{"formula": "L12 Ni3Ge", "sg": "No. 221", "case": "-4.5% isotropic strain within the (111) plane", "xc": "HSE", "softest optical mode frequency at q = 0 (negative if unstable) [1/cm]": 142.4}
{"formula": "Ca2VN3", "sg": "No. 15", "xc": "PET-OMat-S+D3(BJ) (machine-learned potential)", "softest optical mode frequency at q = 0 (negative if unstable) [1/cm]": -206.7}
{"formula": "IrTeBr", "sg": "No. 156", "case": "constrained to the IrTeCl lattice", "xc": "PET-MAD-S 1.6+D3(BJ) (machine-learned potential)", "softest optical mode frequency at q = 0 (negative if unstable) [1/cm]": 125.9}
{"formula": "Li2TiO3", "sg": "Cmmm", "case": "on the lattice of Li2ZrO3", "xc": "r²SCAN", "softest optical mode frequency at q = 0 (negative if unstable) [1/cm]": -359.7}
{"formula": "Pt7Cu", "sg": "No. 225", "xc": "PET-OMat-S (machine-learned potential)", "softest optical mode frequency at q = 0 (negative if unstable) [1/cm]": 72.57}
{"formula": "Pd5SbGe", "sg": "P4/mmm", "xc": "MACE-MPA-0 (machine-learned potential)", "softest optical mode frequency at q = 0 (negative if unstable) [1/cm]": 70.06}
{"formula": "Rb2HgGeSe4", "sg": "I-42m", "case": "-1% biaxial strain in the (100) plane", "xc": "GGA-PBEsol", "softest optical mode frequency at q = 0 (negative if unstable) [1/cm]": 34.12, "mean electronic dielectric constant ε∞": 6.218, "n_avg (long-wavelength limit, mean over directions)": 2.494}
{"formula": "ordered Mg0.5Zn0.5O", "sg": "No. 141", "xc": "GGA-PBEsol", "softest optical mode frequency at q = 0 (negative if unstable) [1/cm]": 157.1}
{"formula": "Nb2Ti2C3", "sg": "No. 160", "xc": "PET-OMAD-S (machine-learned potential)", "softest optical mode frequency at q = 0 (negative if unstable) [1/cm]": 99.64}
{"formula": "InSbSSe2", "sg": "No. 156", "case": "sheared by +1.5% between the [11-20] and [1-100] axes", "xc": "HSE06+D3(BJ)", "softest optical mode frequency at q = 0 (negative if unstable) [1/cm]": 43.39}
{"formula": "AgCuIn2Se4", "sg": "No. 82", "xc": "r²SCAN", "softest optical mode frequency at q = 0 (negative if unstable) [1/cm]": 38.52}
{"formula": "BeTe", "sg": "No. 136", "case": "uniaxial strain ε = -1% along [110]", "measured": "unstrained BeTe (F-43m): electronic permittivity = 6.9, refractive index = 2.65 (at 589 nm)", "xc": "GGA-PBEsol", "softest optical mode frequency at q = 0 (negative if unstable) [1/cm]": 19.74, "mean electronic dielectric constant ε∞": 7.154, "n_avg (long-wavelength limit, mean over directions)": 2.675}
{"formula": "Mg2Hg5S7", "sg": "No. 160", "xc": "r²SCAN", "softest optical mode frequency at q = 0 (negative if unstable) [1/cm]": 15.98}
{"formula": "Al2PSb", "sg": "R3m", "xc": "GGA-PBEsol", "softest optical mode frequency at q = 0 (negative if unstable) [1/cm]": 69.46, "lattice thermal conductivity at 300 K, averaged over x, y and z [W m⁻¹ K⁻¹]": 29.82, "lattice thermal conductivity perpendicular to the c axis at 300 K [W m⁻¹ K⁻¹]": 32.77, "κph ∥ c at 300 K [W m⁻¹ K⁻¹]": 23.92, "directionally averaged lattice thermal conductivity at 300 K without isotope scattering [W m⁻¹ K⁻¹]": 30.38}
{"formula": "chalcopyrite BeSiN2", "sg": "I-42d", "xc": "SOGGA", "softest optical mode frequency at q = 0 (negative if unstable) [1/cm]": 428.2}
{"formula": "KFe2IO6", "sg": "No. 146", "xc": "HSE", "softest optical mode frequency at q = 0 (negative if unstable) [1/cm]": 94.04}